Computed values

- rhombohedral Co2FeNiSe6 in R3, Pt-for-Co substitution (site 2 of 2), site fraction 1/6: hybrid DFT (HSE06) electronic DOS in a window of about ±0.4 eV centered on the Fermi energy 0.334 states/eV per atom
- tetragonal Cd3Mg2Te6Zn in P-4m2, neutral Cd antisite on the Mg site, 24 atoms/cell: hybrid DFT (HSE06) theoretical largest gap near EF 1.982 eV, theoretical electronic gap between occupied and empty levels 1.982 eV
- cubic Co4GeNb4Si3 in P-43m: HSEsol directional harmonic mean hole mass ⟨1/mh*⟩⁻¹ 0.555 m0
- tetragonal Ni2Si in I4/mmm: optB88-vdW atomic volume 12.5 Å3/atom; vs measured: Ni2Si (P63/mmc): volume 10.51 Å³/atom (diffraction)
- tetragonal BiNbO4 in I41/a, (101) surface, 9.6-Å-thick slab: r²SCAN+rVV10 ionisation energy 6.14 eV
- FeAsO4 in Pmn21: DFT (PBEsol) (remark: not the ground state) maximum site-projected spin moment 3.994 Bohr magnetons; vs measured: FeAsO4 (P21/c): ordered moment 4.01 μB (for Fe, 4.2 K, time-of-flight neutron powder diffraction)
- trigonal Ag3Al6Zn in P-3m1, neutral Al-site vacancy (site 1 of 3), 40 atoms/cell: DFT (r2SCAN) mean outward displacement of first-shell atoms from the defect site -0.018 angstrom, largest displacement of a host atom 0.072 angstrom
- tetragonal InMgSc6 in P4/mmm, Ta-for-Sc substitution (next to 2 In, 2 Mg and 8 Sc), site fraction 1/24: hybrid DFT (HSE06) substitutional energy 0.60 eV
- TiPSe in Immm, (001) surface, 12.0 Å film: hybrid DFT (HSE06) work function φ 5.26 eV
- tetragonal Pt2ScZn in P4/mmm: DFT (r2SCAN) cell parameter a 3.325 angstrom, cell length c 5.768 angstrom, mass per unit volume 13.04 g/cm^3, average distance from each atom to its closest neighbor 2.741 angstrom, shortest interatomic distance 2.723 angstrom
- orthorhombic NScTi in Pnma, (010) surface, 9.4-Å-thick slab: MS-PBEl work function φ 2.89 eV
- tetragonal La3ScY12 in P4/mmm, Sr-for-La substitution (site 2 of 2), site fraction 1/6: PET-OMat-S (machine-learned potential) substitutional energy 0.57 eV